DFT results

Q: What does r2SCAN give for Th2Pd2Sn in Immm?
A: The enthalpy of formation is -0.80 eV per atom.

Task: estimate the r²SCAN+U result for LiFeMo$_2$O$_8$ in P$\bar{1}$.
Answer: maximum local magnetic moment 3.99 μB, saturation magnetization 0.00 T and magnetic energy difference ΔE = E$_{other}$ − E$_{FM}$ (lowest-energy other order) -8 meV per magnetic atom
Experimentally, it has an ordered moment of 4.23 μB (for Fe, 1.5 K, neutron powder diffraction).

Task: estimate the PBE result for V$_2$Si in I4/mcm.
Answer: calculated electronic band gap 0.00 eV

Q: What does PBE give for LaPt$_2$Si in Cmcm?
A: The enthalpy of formation is -1.14 eV per atom.

Task: estimate the PBE result for Li$_2$ZrTeO$_6$ in R3.
Answer: bulk modulus K 123 GPa

Q: What does r2SCAN give for NiAl$_3$ in Cmcm?
A: The density ρ is 4.02 g/cm^3, the ΔE vs. competing phases is 47 meV/atom, the energy of cohesion is 4.22 eV per atom and the electronic density of states at the Fermi level N(E$_F$) is 0.30 per eV per atom.
In the lab, NiAl3 (ε, Pnma) shows a density of 3.95 g/cm³.

Q: What does PBE give for KZnSb in P6$_3$/mmc?
A: The density ρ is 3.87 g/cm^3 and the energy of cohesion is 1.97 eV per atom.

Task: estimate the r²SCAN+rVV10 result for Rb$_3$As$_2$Cl$_9$ in P$\bar{3}$m1.
Answer: V/N 27.6 Å³ per atom